With HSE06 hybrid DFT, we obtain for cubic FeH6Sr2 [Fm-3m, #225] a calculated VBM–CBM gap of 3.7 eV.
With r2SCAN meta-GGA, we obtain for orthorhombic BaO5Sn2 [Cmmm, #65] a calculated density of 6.90 g/cc, an energy relative to the most stable decomposition products of 117 meV atom⁻¹ and a cohesive energy (E_coh) of 4.97 eV per atom.
With r2SCAN meta-GGA, we obtain for the (100) surface plane of tetragonal Mn11Pd21 [P4/mmm, #123] a surface energy per unit area of 1.6 J/m2.
With r²SCAN+U+rVV10, we obtain for hexagonal CuFeO5Sc2 [P-6m2, #187] a K_0 of 176 GPa.
Calculations on PrCo2As2 [I4/mmm] with r2SCAN meta-GGA (remark: 4f moments left out; the magnetic order is undecided) yield a net magnetic moment μ of 0.4 μ_B/atom.
Calculations on triclinic FeGaNiO5Zn [P-1, #2] with r²SCAN+U yield a volume of 10 Å^3/atom.
With r²SCAN+U, we obtain for Y4Cu4O9 [Pmm2] a net magnetic moment μ of 0.0 μ_B/atom.
Calculations on Ga2SbAs [I-42d] with QSGW with the vertex yield an E_g (QSGW with vertex corrections) of 1.20 eV and an E_g^dir (QSGW + vertex) of 1.20 eV. Experimentally, GaAs0.5Sb0.5 (alloy, F-43m) has a band gap of 0.81 eV.
With r²SCAN+rVV10, we obtain for orthorhombic As2Mn5Pt [Amm2, #38] a formation enthalpy of -0.4 eV per atom.
With r²SCAN+U+rVV10, we obtain for NaVWI6 [P42/m] a stabilization energy of the best altermagnetic state over the best non-altermagnetic state of -0.4 meV per magnetic atom.
With r²SCAN+U+rVV10, we obtain for spinel Cu2GeO4 [I41/amd] a largest atom-resolved magnetic moment of 0.72 μB, a saturation magnetization of 0.00 T and a magnetic energy difference ΔE = E_other − E_FM (lowest-energy other order) of -13 meV per magnetic atom. Measurements on it find an ordered moment of 0.89 μB (for Cu, 2 K, neutron powder diffraction).
Calculations on orthorhombic AlCaF5 [Cmcm, #63] with the RPA on formation and cohesion (on r²SCAN's orbitals) yield a formation energy in the random phase approximation of -3.95 eV per atom and an E_coh (RPA) of 5.15 eV per atom.
With r2SCAN meta-GGA, we obtain for hexagonal AlN9V8 [P63/mmc, #194] a K_0 of 347 GPa.
With r2SCAN meta-GGA, we obtain for triclinic GaN6Nb3 [P1, #1] (spin-restricted) a calculated VBM–CBM gap of 1.2 eV.
With DFT (PBEsol), we obtain for Ta3Mn3C [Fd-3m] a calculated VBM–CBM gap of 0.0 eV.
Calculations on monoclinic O6PdSc2Sr [P21/c, #14] with r2SCAN meta-GGA yield a volume of 13 Å^3/atom.